V2S3 (space group R-3c)
functional: HSE
near-Fermi-level density of states (DOS, window half-width ≈ 0.2 eV): 0.215 states/eV per atom

ordered Mg₀.₇₅Hg₀.₂₅Te (space group P-43m, No. 215), pressure: 4 GPa
functional: WC
cell volume per atom: 31 Å3/atom

SnGe7 (space group I-42m)
functional: GGA-PBEsol
lowest optical-branch frequency at the BZ center (negative for an imaginary mode): 63.05 cm^-1

La₂Al₃Ge (space group Pmm2, No. 25)
functional: GGA-PBEsol
remark: doubtful
near-Fermi-level density of states (DOS, window half-width ≈ 0.2 eV): 0.390 states/eV per atom

NaInTiF6 (space group P312)
functional: PET-MAD-S 1.6 (machine-learned potential)
modulus of rigidity (Hill average): 7.78 GPa
polycrystalline Young's modulus (Hill): 21.28 GPa
c11: 43.32 GPa
c12: 32.08 GPa
c13: 15.41 GPa
c33: 34.93 GPa

NbAu₂ (space group P6/mmm, No. 191), pressure: 4 GPa
functional: r²SCAN
cell parameter a: 4.631 Å
lattice parameter c: 2.726 Å
crystal density: 15.96 g/cc
⟨dNN⟩: 2.691 Å
minimum distance from Nb to its nearest neighbors: 2.726 Å
first-shell Nb bond distance (max.): 3.001 Å
expt.: NbAu2 (P6/mmm) at ambient pressure: a = 4.63, c = 2.73 Å (diffraction)

ordered Ba₀.₅Sr₀.₂₅Ca₀.₂₅S (space group Cmmm, No. 65)
functional: r²SCAN
⟨ε∞⟩: 4.422
zero-frequency electronic refractive index (directional average): 2.103

TiSiC2 (space group R3m), +1% biaxial strain in the (0001) plane
functional: GGA-PBEsol
remark: without LO-TO splitting
top zone-centre optical mode: 802 cm^-1

ordered In₁.₅Al₀.₅O₃ (space group R3, No. 146)
functional: HSE12s+SOC
calculated Eg (direct): 4.040 eV

ScRhZn₂ (space group I4/mmm, No. 139)
functional: r²SCAN
crystal density: 7.628 g/cc
⟨dNN⟩: 2.734 Å
cell parameter a: 3.867 Å
lattice parameter c: 8.112 Å
mean Zn-site bond distance (CN = 12): 2.779 Å

La₂GaTe (space group R-3m, No. 166)
functional: r²SCAN
ρ(300 K): 135 micro-ohm cm

ordered Ge₀.₇₅Sn₀.₂₅ (space group P-4m2, No. 115)
functional: HSE
near-Fermi-level density of states (DOS, window half-width ≈ 0.2 eV): 0.011 states/eV per atom

HfGe2 (space group Fddd)
functional: r²SCAN
ΔHf: -0.4 eV/atom

Si2CGe (space group P3m1)
functional: PET-MAD-S 1.6 (machine-learned potential)
ΔHf: 0.3 eV/atom

SiNH₆F (space group R3m, No. 160)
functional: r2SCAN+D3(BJ)
remark: doubtful
lattice parameter c: 14.85 Å

BaPt (space group R-3m)
functional: PET-OMat-S (machine-learned potential)
ΔHf: -0.6 eV/atom

V₃S₂ (space group I4/mmm, No. 139), pressure: 6 GPa
functional: vdW-DF-cx
cell volume per atom: 13 Å3/atom

SrGa2O4 (space group P21/m)
functional: r2SCAN0
calculated Eg (direct): 6.168 eV

wurtzite silicon carbide, [11-20], [1-100] shear strain component = +6.75%
functional: r²SCAN
remark: without LO-TO splitting
top zone-centre optical mode: 849 cm^-1
expt.: unstrained SiC (3-layer polytype, F-43m): highest zone-centre phonon = 795 cm⁻¹ (Raman)

Ca3NF3 (space group P21/m)
functional: GGA-PBEsol
lowest optical-branch frequency at the BZ center (negative for an imaginary mode): 77.44 cm^-1
⟨ε∞⟩: 3.308
zero-frequency electronic refractive index (directional average): 1.819

Sc₆In₂GaS₃ (space group C2/m, No. 12)
functional: OFR2
calculated bandgap: 0.0 eV

CoPt₃ (space group C2/m, No. 12)
functional: GGA-PBEsol
ΔHf: 0.0 eV/atom

Mg₇Ga (space group Fm-3m, No. 225)
functional: SOGGA
near-Fermi-level density of states (DOS, window half-width ≈ 0.2 eV): 0.428 states/eV per atom
modulus of rigidity (Hill average): 21.53 GPa
polycrystalline Young's modulus (Hill): 54.94 GPa
c11: 57.65 GPa
c12: 32.39 GPa
c44: 30.79 GPa

TaV₃Zn₂C₂ (space group P3m1, No. 156)
functional: GGA-PBEsol
cell volume per atom: 12 Å3/atom